{"formula": "Cs2Al2P2S", "sg": "C2/m", "xc": "HSE12s+SOC", "bulk modulus [GPa]": 30}
{"formula": "Ta4WMo", "sg": "P4/mmm", "xc": "r²SCAN", "calculated band gap [eV]": 0.00}
{"formula": "Ti4RuPd", "sg": "P4/mmm", "case": "-2% biaxial strain in the (001) plane", "xc": "PBEsol", "volume [Å³ per atom]": 14.9}
{"formula": "Zn3PdAg", "sg": "C2/c", "case": "at 5 GPa", "xc": "rev-vdW-DF2", "density of states within about 0.2 eV of the Fermi level [states/eV per atom]": 0.278}
{"formula": "Ta3V2W", "sg": "Cmmm", "xc": "HSE06", "volume [Å³ per atom]": 16.1}
{"formula": "ordered Ga0.4Sc0.4Al0.2N", "sg": "R3m", "xc": "r²SCAN", "remark": "without LO-TO splitting", "highest zone-center phonon frequency [cm⁻¹]": 735}
{"formula": "ordered CaZn0.5Cd0.5Si", "sg": "C2/m", "xc": "optB88-vdW", "remark": "doubtful: it includes the strain energy of another functional's geometry", "formation energy [eV per atom]": -0.43}
{"formula": "YPdAl5", "sg": "P4/mmm", "case": "on the lattice of YNiAl5", "xc": "r²SCAN+rVV10", "density of states within about 0.2 eV of the Fermi level [states/eV per atom]": 0.267}
{"formula": "Sc4S3O3", "sg": "C2", "xc": "PBEsol", "mean distance from the Sc site to its 6 nearest neighbours [Å]": 2.335}
{"formula": "fluorite-type SnO2", "sg": "Fm-3m", "xc": "MS-PBEl", "calculated band gap [eV]": 0.31, "experimental value": "SnO2 (phase not stated): band gap 3.6 eV (macroscopic bulk)"}
{"formula": "Sr4ZnCdP2As2", "sg": "Pm", "xc": "HSE06", "calculated band gap [eV]": 0.99}
{"formula": "Mg3Cu2Tl", "sg": "P4/mmm", "xc": "PBEsol", "formation energy [eV per atom]": -0.05}
{"formula": "ZnCN2", "sg": "I-42d", "case": "-1.5% uniaxial strain along [110]", "xc": "r²SCAN", "lattice constant a [Å]": 8.722, "lattice constant c [Å]": 5.442, "density [g/cm³]": 3.383, "mean distance to the nearest neighbour [Å]": 1.410, "shortest distance from N to its first shell of neighbours [Å]": 1.222, "longest distance from N to its first shell of neighbours [Å]": 1.224, "experimental value": "unstrained ZnCN2 (I-42d): a = 8.805, c = 5.433 Å (single crystal, 293 K, single-crystal X-ray diffraction)"}
{"formula": "Tl2VF6", "sg": "Fm-3m", "xc": "PBEsol", "net magnetic moment [μB per atom]": 0.11}
{"formula": "B19 TiNi", "sg": "Pmma", "xc": "r²SCAN", "lowest optical phonon at the zone centre (negative if imaginary) [cm⁻¹]": 107.5}
{"formula": "Na2HgSiSSe3", "sg": "Cm", "xc": "PET-OMAD-S (machine-learned potential)", "volume [Å³ per atom]": 24.7}